Simulation summary

At the HSE12 level, C8H18N2O4 [C2/m] (at 4.5 GPa) shows a computed smallest direct gap of 6.947 eV.
According to HSE06, plumbous oxide [Amm2] has a computed smallest direct gap of 3.039 eV. Measurements on PbO (P4/nmm) find a smallest direct gap of 2.84 eV (300 K, optical absorption).
At the HSE06 level, Ag2Zn2AlGaSe6 [P1] shows a computed smallest direct gap of 1.373 eV, a G_VRH of 22.43 GPa, a modulus of elasticity (Hill average) of 59.50 GPa, a Poisson's ratio (Hill) of 0.326, a polycrystalline longitudinal sound velocity of 4.088 km/s and a S-wave velocity of the polycrystalline material of 2.077 km/s.
At the HLE17 level, C2P2O6S2 [C2/c] (at p = 6 GPa) shows a computed smallest direct gap of 2.245 eV.
According to LDA, MgCaPH [P63mc] has a computed smallest direct gap of 2.294 eV.
According to HSE06+D3, AlGa7Se5S3 [P3m1] (ε_biax = +2.25% in the (0001) plane) has a computed smallest direct gap of 1.715 eV, a strain energy of 9.377 meV/atom and a direction-averaged in-plane stress σip (positive for tension) of 2.614 GPa.
According to revM11, K5AuAs2 [R-3m] has a computed smallest direct gap of 5.618 eV.
According to vdW-DF-C09, TlLiO [Pmmn] has a computed smallest direct gap of 0.886 eV.
According to PBEsol, GaAuZn2Se4 [I-42m] has a computed smallest direct gap of 0.248 eV.
According to HSE06, Al2Ge2TeSe [P2/m] has a computed smallest direct gap of 1.597 eV.
According to HSE06, HgMg5S4Se2 [P3m1] has a computed smallest direct gap of 2.237 eV.
According to HSE06@PBE, WSSe [Pm] (+1.5% uniaxial strain along [001]) has a computed smallest direct gap of 1.713 eV. In the lab, WSSe (alloy, P63/mmc) shows an optical gap of 1.77 eV (1 layer, micro-photoluminescence peak).